{"compound": "scheelite-type CaMoO4 (0 0 1) surface", "space_group": "No. 88", "system": "8.5 Å thin film", "method": "PET-MAD-S 1.6 (machine-learned potential)", "surface formation energy [J m-2]": 0.54}
{"compound": "K4InBr5", "space_group": "No. 87", "method": "r2SCAN+D3(BJ)", "remark": "doubtful: it includes the strain energy of another functional's geometry", "E_form [eV per atom]": -1.88}
{"compound": "Ca5Ga2N4", "space_group": "P21/c", "system": "Mg substituting for Ca (site 3 of 3), 1 in 20", "method": "r2SCAN meta-GGA", "energy of substitution [eV]": 0.87}
{"compound": "PbC2N2S2", "space_group": "No. 15", "system": "neutral N interstitial (N_{i}), supercell of 28 atoms", "method": "GGA-PBEsol", "calculated ε(lowest unoccupied) − ε(highest occupied) [eV]": 0.309}
{"compound": "CoNi2Al2", "system": "(10-11) slab, approximately 9 Å thick, indexed in the ordered unit cell, with In on the outermost Al sites", "method": "HSE06 hybrid DFT", "DOS near EF (about ±0.2 eV) [states/eV per atom]": 0.262}
{"compound": "SnBr2", "space_group": "No. 164", "system": "nanosheet, 4L", "method": "rev-vdW-DF2", "CBM depth below vacuum [eV]": 4.58}
{"compound": "Cs2ZnSnTe4", "space_group": "I-42m", "method": "GGA-PBEsol", "direction-averaged hole mass mh (harmonic mean) [m_0]": 0.461, "G_Hill [GPa]": 8.93, "aggregate Young's modulus Y (VRH) [GPa]": 22.91, "single-crystal elastic constant C11 [GPa]": 29.58, "single-crystal elastic constant C12 [GPa]": 10.93, "single-crystal elastic constant C13 [GPa]": 7.41}
{"compound": "EuAg2Si2", "space_group": "No. 69", "method": "GGA-PBEsol", "atomic volume [Å3/atom]": 18.6, "observed": "EuAg2Si2 (I4/mmm): volume 19.37 Å³/atom (diffraction)"}
{"compound": "Ti2Ge", "space_group": "I4/mmm", "system": "(001) surface, 14.3 Å film", "method": "HISS", "DOS near EF (about ±0.2 eV) [states/eV per atom]": 0.775}
{"compound": "In2Ga4Te3S3", "space_group": "No. 8", "system": "nanosheet, number of layers: 1", "method": "r2SCAN+D3(BJ)", "direction-averaged hole mass mh (harmonic mean) [m_0]": 0.276}
{"compound": "Mg2Pd5P2", "space_group": "No. 123", "system": "Ag substitutional on Pd (Ag_{Pd}) (14-fold site), 1 out of 20", "method": "HISS", "DOS near EF (about ±0.4 eV) [states/eV per atom]": 0.172}
{"compound": "Pd2NiSn", "space_group": "P4/mmm", "method": "PBEsol+DMFT", "long-time d-shell moment in the paramagnet (maximum over sites) [μ_B]": 0.190, "largest equal-time local magnetic moment of any d shell [μ_B]": 0.991, "quasi-particle mass in units of the bare band mass": 1.800}
{"compound": "K2CdGeSe4", "space_group": "I-42m", "system": "(001) surface, 13.6 Å film", "method": "r2SCAN meta-GGA", "CBM depth below vacuum [eV]": 5.36}
{"compound": "Y2Ir3Ga", "space_group": "No. 194", "method": "PET-MAD-S 1.6 (machine-learned potential)", "atomic volume [Å3/atom]": 17.8}
{"compound": "Nb2CrMn (1 1 0) surface", "space_group": "No. 225", "system": "4.3 Å thin film", "method": "MGGAC", "DOS near EF (about ±0.2 eV) [states/eV per atom]": 0.855, "spin polarization ratio near the Fermi energy [%]": -12.60, "highest spin magnetic moment among all atomic sites [μ_B]": 3.247}
{"compound": "TiTaRuCo", "space_group": "No. 47", "system": "Mn substitutional on Ta (Mn_{Ta}), 1 out of 8", "method": "GGA-PBEsol", "energy of substitution [eV]": 0.16}